DFT results

- chalcopyrite silver gallium diselenide, +0.8% uniaxial strain along [100]: DFT (PBEsol) V/N 24.5 A^3/atom [experiment: unstrained AgGaSe2 (I-42d): volume = 24.42 Å³/atom (diffraction)]
- Sc2 Se2 Te1, freestanding sheet: DFT (PBEsol) (remark: doubtful) E_vac − E_CBM 5.04 eV
- rock salt zinc(II) sulfide (#225): DFT (LDA) (remark: doubtful: it includes the strain energy of another functional's geometry) ΔEf -0.61 eV per atom [experiment: ZnS (β, F-43m): formation enthalpy = -203 kJ/mol]
- ordered ZnSn₀.₅Ge₀.₅O₃ (#146), +1.6% biaxial strain in the (0001) plane, other dimensions held: HSE06@PBE theoretical minimum vertical band gap 2.946 eV
- ordered Hf₀.₅Zr₀.₅O₂ (#166): DFT (r2SCAN) unit-cell parameter a 3.580 Å, c lattice constant 17.54 Å, ρ 8.541 g/cc, average nearest-neighbour interatomic distance 2.183 Å, shortest O–neighbor distance in the first coordination shell 2.175 Å, maximum first-shell O–neighbour separation r_max 2.208 Å
- ordered MgS₀.₈Te₀.₂ (#160): PET-OMAD-S+D3(BJ) (machine-learned potential) V/N 23.7 A^3/atom
- Mn1 Si2 Sr1 (#139): DFT (PBE) V/N 21.3 A^3/atom
- ordered SnS₀.₅Se₁.₅ (#5): MACE-MPA-0 (machine-learned potential) V/N 31.7 A^3/atom
- indium trifluoride (#221), -3.6% biaxial strain in the (001) plane, other dimensions held: DFT (r2SCAN) average nearest-neighbour interatomic distance 2.016 Å, shortest In–neighbor distance in the first coordination shell 1.998 Å, maximum first-shell In–neighbour separation r_max 2.072 Å
- As3 B2 In1 (#164), at 4.5 GPa: PBEsol+SOC theoretical band gap 0.00 eV
- Al1 Ga1 O3 (#160): PBE+D4 theoretical band gap 2.57 eV [experiment: Al1 Ga1 O3 (alloy, R-3c): band gap = 6.45 eV (film, XPS energy-loss onset)]
- Bi1 Fe1 O6 Pb1 Sr1 (#216), at 9 GPa: DFT (PBEsol) (remark: not the ground state) theoretical band gap 0.00 eV
- Ba2HfPbO6 (P4/mmm): DFT (PBE) (remark: doubtful) harmonic mean of the directional hole effective masses 1.450 m₀
- NaCl-type barium monoselenide, at 0.5 GPa: PET-OMat-S+D3(BJ) (machine-learned potential) V/N 35.6 A^3/atom [experiment: BaSe (Fm-3m) at ambient pressure: volume = 35.94 Å³/atom (diffraction)]
- AlB2N2P (P3m1): PET-OMAD-S (machine-learned potential) V/N 9.4 A^3/atom
- indium mononitride (#187): GFN1-xTB (tight binding) V/N 15.3 A^3/atom [experiment: InN (P63mc): volume = 15.39 Å³/atom (diffraction)]
- As1 In2 N1 (#156), +0.5% biaxial strain in the (0001) plane: DFT (PBEsol) ε⊥ (normal to the (0001) plane) -0.353 %
- TiMoTe4, sheet, -1% uniaxial strain along a shortest lattice vector: DFT (PBEsol) near-Fermi-level density of states (DOS, window half-width ≈ 0.2 eV) 0.618 states/eV per atom, E_strained − E_unstrained 0.755 meV/atom, 2D uniaxial stress σ (positive in tension) -0.806 N/m
- NBT (#123): DFT (PBE) ΔEf -2.37 eV per atom
- Au1 Bi1 Li2 (#216): PET-MAD-S 1.6 (machine-learned potential) minimum optical phonon frequency ω_min at the Γ point (imaginary modes negative) 76.46 cm⁻¹
- C2 F1 V3 (#115), +1.2% biaxial strain in the (001) plane: DFT (PBE) near-Fermi-level density of states (DOS, window half-width ≈ 0.2 eV) 0.860 states/eV per atom, spin polarization near the Fermi level 26.41 %, largest on-site spin moment 0.708 μB, E_strained − E_unstrained 2.938 meV/atom, ⟨σ∥⟩ (tension positive) 3.630 GPa
- manganese sulphate (#63), spins alternating (001) planes: r2SCAN+rVV10 net magnetization 0.00 Bohr magnetons per atom
- Hg3 Ni4 Sn3 (#10), -0.75% biaxial strain in the (001) plane: PET-OMat-S (machine-learned potential) E_strained − E_unstrained 0.867 meV/atom, ⟨σ∥⟩ (tension positive) -1.012 GPa
- Mo1 Nb1 S3 Se1, freestanding sheet, +1.5% uniaxial strain along a shortest lattice vector, other dimensions held: r2SCAN+rVV10 near-Fermi-level density of states (DOS, window half-width ≈ 0.2 eV) 0.400 states/eV per atom
- Fe1 Ni2 O6 Te1 (#146), -1% biaxial strain in the (0001) plane: DFT (PBE) (remark: not the ground state) ε⊥ (normal to the (0001) plane) 1.029 %
- Ga6 N1 P5 (#21): SevenNet-0 (machine-learned potential) (remark: without LO-TO splitting) highest-frequency Γ mode without LO–TO splitting 341 cm⁻¹
- As2 Ga3 P1 (#9): DFT (PBEsol) (remark: doubtful: it includes the strain energy of another functional's geometry) ΔEf -0.33 eV per atom
- B1 In1 P2 (#160), on the lattice of GaBP2: PBE+D3 near-Fermi-level density of states (DOS, window half-width ≈ 0.2 eV) 0.115 states/eV per atom
- ordered Sn₀.₅Si₀.₅O₂ (#4): revPBE (remark: doubtful) harmonic mean of the directional hole effective masses 5.715 m₀
- Co1 Fe1 (#74), started as Imma: DFT (PBEsol) D(EF) 0.650 states/eV per atom, mean Fermi velocity ⟨vF⟩ 4.152 10⁵ m/s, spin polarization near the Fermi level -52.17 %, largest on-site spin moment 2.786 μB [experiment: Co1 Fe1 (ordered CsCl type, Pm-3m): ordered moment = 3.05 μB (for Fe, approximate)]
- AlN (Fm-3m): DFT (PBEsol) V/N 8.3 A^3/atom [experiment: AlN (P63mc): volume = 10.43 Å³/atom (diffraction)]
- Ga2 N1 P1 (#156), +1% biaxial strain in the (0001) plane: DFT (PBE) ε⊥ (normal to the (0001) plane) -0.430 %